Computed values

formula; symmetry; system; theory; remark; result; experiment
Li₂CdSiSeSTe₂; Cm; -; LDA; -; calculated E_gap 0.70 eV; -
Hf2CrN; P-3m1; -; PBEsol+DMFT; -; calculated E_gap 0.00 eV; -
CoMn; Pm3̄m; -; r2SCAN+rVV10; -; "average DOS within approximately ±0.4 eV of the Fermi level 0.725 states/eV per atom; degree of spin polarisation around EF 75.02 %; highest spin moment of any atom 3.059 μ_B"; -
LaZnAsO; R3̄m; -; LDA; -; calculated lowest direct band-gap energy E_dir 0.853 eV; LaZnAsO (tetragonal ZrCuSiAs-type, P4/nmm): band gap = 1.5 eV (quoted from earlier work)
CaRh₄P₃; P4/mmm; -; r2SCAN; -; ΔHf -1.00 eV/atom; -
RhCu₂Al₃; P3̄m1; -; PBEsol; -; incompressibility 158 GPa; -
NbMo₂C₂; R3̄m; -; r2SCAN; -; "density 8.548 g/cm3; avg. NN distance rNN 2.134 Å; a-axis length 3.064 Å; cell length c 22.14 Å; mean bond length between the Mo site and its 3 nearest neighbours 2.110 Å"; -
MgGeZn₂O₄; Pmm2; -; r2SCAN+rVV10; doubtful; hole effective mass mh* harmonically averaged over directions 2.008 m0; -
MoAu₃Zn₂; P4/mmm; -; PBEsol; -; "elastic constant C33 202.6 GPa; elastic constant C44 71.83 GPa; free-carrier plasma energy averaged over all directions 6.273 eV; Drude plasma frequency for light polarized in the basal plane 7.025 eV; intraband plasma energy for polarisation parallel to the c axis 4.399 eV; direction-averaged resistivity scaling figure of merit (ρ0λ) 9.813 10⁻¹⁶ Ω m²"; -
MoTaC₂; P6₃/mmc; -; RPA@r2SCAN; -; ΔHf -0.22 eV/atom; -
W₂IrNi; Pmm2; +3% uniaxial strain along [100]; PBEsol; -; average volume per atom 14.1 A^3/atom; -
ScCuSeTe; R-3m; -; MACE-MPA-0 (machine-learned potential); -; ΔHf -0.92 eV/atom; -
Ta₂Se; P4/nmm; +1% biaxial strain in the (001) plane; HSE06+D3(BJ); -; lowest q = 0 optical phonon frequency ν_opt (minus sign if imaginary) 58.87 cm^-1; -
L21 TiNi₂Ga; -; -; N12; -; "average DOS within approximately ±0.2 eV of the Fermi level 0.860 states/eV per atom; ⟨vF⟩ 2.660 10⁵ m/s"; -
AgAlSe₂; P3m1; +1.5% uniaxial strain along [1-100]; revTPSS; -; "energy difference ΔE with respect to the unstrained lattice 1.096 meV per atom; uniaxial stress (tension positive) 1.111 GPa"; -
Au₃VTe₄; P4̄3m; -; PBEsol; -; ΔHf -0.12 eV/atom; -